Calculated properties

In the lab, BN (P-6m2) shows a = 2.504, c = 6.661 Å (α, hexagonal). In the lab, BN (c-BN, diamond-like, F-43m) shows a density of 3.43 g/cm³.
Q: What does rVV10 give for BN (space group P-6m2)?
A: The lattice parameter a is 2.520 angstrom, the lattice parameter c is 6.597 angstrom, the crystallographic density D_x is 2.272 g/cm³, the average nearest-neighbor distance ⟨d_NN⟩ is 1.455 angstrom and the mean interlayer d-spacing is 3.298 angstrom.

Task: estimate the B3LYP result for In3GaAlP4As (space group Cm).
Answer: theoretical VBM–CBM gap 1.9 eV

Task: estimate the DFT-PBE result for a zirconium-on-titanium substitution (site 2 of 2) in Ti2Si3C5 (space group P3m1) (1 in every 6 substituted).
Answer: lattice parameter a 3.201 angstrom, lattice parameter c 13.29 angstrom, average distance from the dopant site to its 4 nearest neighbors 2.133 angstrom and ΔV_atom/V_atom 1.712 %

Q: What does SevenNet-0 (machine-learned potential) give for a neutral oxygen-site vacancy (next to 6 Mg) in ordered Mg0.5Zn0.5O (space group R-3m) (32-atom simulation cell, with respect to the elemental phases)?
A: The ΔE_f is 7.4 eV.

As measured, IrO2 (P42/mnm) has a volume of 10.68 Å³/atom (diffraction).
Task: estimate the DFT (LDA) result for IrO2 (space group P42/mnm).
Answer: cell volume per atom 10 Å³/atom

Q: What does DFT-PBE give for a (010) film of CdHg2Te3 (about 14 Å thick ({110} on the underlying cubic axes))?
A: The ionization potential is 5.0 eV.

Task: estimate the DFT-PBEsol result for Zn substituting for Al in NiAl2 (space group I4/mmm) (1 in 18).
Answer: lattice parameter a 3.117 angstrom, lattice parameter c 8.052 angstrom, average distance from the dopant site to its 10 nearest neighbors 2.622 angstrom and ΔV_atom/V_atom -0.654 %

Task: estimate the DFT-PBE result for a neutral aluminum-site vacancy (site 4 of 6) in Al3AsSb2 (space group P3m1) (36-atom simulation cell, with respect to the elemental phases) (remark: doubtful: it includes the strain energy of another functional's geometry).
Answer: ΔE_f 1.9 eV

Task: estimate the PET-OMat-S (machine-learned potential) result for neutral lithium on the zinc site in Li3Zn2SbO6 (space group C2/m) (36-atom simulation cell, with respect to the elemental phases).
Answer: ΔE_f -0.5 eV

Task: estimate the DFT-PBEsol result for a copper-on-gold substitution (next to 6 Ga and 3 Mg) in MgAuGa (space group P31m) (1 in every 9 substituted).
Answer: N(E) within ~0.4 eV of E_F 0.292 states/eV per atom

Task: estimate the PBE+D3(BJ) result for AlBPN (space group Pmc21).
Answer: CBM effective mass 0.54 m₀

Q: What does PBE+D3(BJ) give for an ultrathin sheet of AsPTe3 (space group C2/m) (3L)?
A: The EA is 4.1 eV.

Task: estimate the PET-OMat-S (machine-learned potential) result for NaAg2Cu3Cl6 (space group P31m).
Answer: formation energy -0.8 eV per atom

Task: estimate the PBE+D3(BJ) result for Bi substituting for S (site 2 of 2) in BaSrS2O6 (space group Pm) (12.5% Bi) (remark: doubtful).
Answer: total magnetic moment per cell 1 μ_B

Task: estimate the DFT-PBE result for PbFe2ZrO6 (space group R3).
Answer: highest spin magnetic moment among all atomic sites 3.740 μ_B

Q: What does DFT (LDA) give for an ultrathin sheet of ordered Zn0.25Cd0.75Se (space group I-42m) (3L)?
A: The CBM effective mass is 0.18 m₀.

Task: estimate the DFT-PBE result for the (100) surface of Ga2AlP3 (space group Imm2) (7.7 Å film) (remark: doubtful: it includes the strain energy of another functional's geometry).
Answer: γ_surf 0.8 J m-2

Measurements on AlN (P63mc) find an ionisation energy of 9.5 eV (air-exposed epitaxial film, unchanged after sputter and anneal, synchrotron ARUPS).
Q: What does DFT-PBE give for the (10-10) surface plane of 2H-aluminum nitride (d_slab = 16.2 Å)?
A: The ionization potential is 5.6 eV.

Q: What does PET-OMAD-S (machine-learned potential) give for HfSnSe4 (space group Imma)?
A: The formation energy is -0.8 eV per atom.

Task: estimate the DFT-PBEsol result for the (1 0 0) surface plane of Mn2Au5 (space group C2/m) (d_slab = 9.0 Å).
Answer: magnetic moment 1.2 μB/atom

Q: What does AM05 give for neutral copper in an interstitial position in Al5N2P2As (space group R3m) (simulation box of 30 atoms)?
A: The N(E) within ~0.4 eV of E_F is 0.141 states/eV per atom.

Q: What does RPBE give for the (0 0 1) surface plane of BaSeS3 (space group P2_1/m) (d_slab = 13.6 Å) (remark: doubtful: it includes the strain energy of another functional's geometry)?
A: The γ_surf is 0.0 J m-2.

Task: estimate the WC result for InAlNSb (space group P3m1) (remark: doubtful).
Answer: average electron speed at the Fermi level 4.437 10⁵ m/s

Task: estimate the DFT-PBEsol result for an ultrathin sheet of W12PS11Se12 (remark: doubtful).
Answer: EA 5.0 eV

Q: What does rev-vdW-DF2 give for a neutral molybdenum self-interstitial in MoSeTe (space group P6_3mc) (24-atom simulation cell, with respect to the elemental phases)?
A: The ΔE_f is 3.0 eV.

Q: What does DFT-PBE give for the (1 1 0) surface plane of chalcopyrite silver thiogallate (d_slab = 6.1 Å)?
A: The ionization potential is 6.0 eV.

Task: estimate the PET-OMat-S (machine-learned potential) result for a neutral S-on-In antisite in Co3InSnS2 (space group R-3m) (28-atom cell, from the pure elements).
Answer: ΔE_f 1.2 eV

Q: What does DFT-PBE give for a sheet of NbSeTe (space group P63mc) (1 layer) (remark: doubtful)?
A: The work function is 5.2 eV.

Task: estimate the DFT (r2SCAN) result for Sc2AlRu (space group P4/mmm).
Answer: N(E) within ~0.4 eV of E_F 0.453 states/eV per atom, VRH shear modulus G 65.39 GPa, Hill-averaged Young's modulus 165.2 GPa, polycrystalline Poisson's ratio ν (Hill average) 0.264, speed of sound (longitudinal, polycrystalline) 6.301 km s⁻¹ and polycrystalline transverse sound velocity 3.571 km s⁻¹

Task: estimate the DFT-PBEsol result for the (1 0 0) surface plane of Si5C (space group I-4m2) (3.6 Å film with H-terminated surfaces).
Answer: surface energy referenced to the bulk and molecular H2 -0.136 J m-2

Task: estimate the revPBE result for an ultrathin sheet of TaMo3S8 (remark: doubtful: it includes the strain energy of another functional's geometry).
Answer: formation energy -0.8 eV per atom

Q: What does DFT (r2SCAN) give for KTl2Bi3S6 (space group C2/m)?
A: The harmonic mean of the directional hole effective masses is 0.528 m₀, the highest zone-center phonon frequency of the computed cell is 247.0 1/cm and the mixing energy relative to TlBiS2 and KBiS2 in the R-3m structure is -1.166 meV/atom.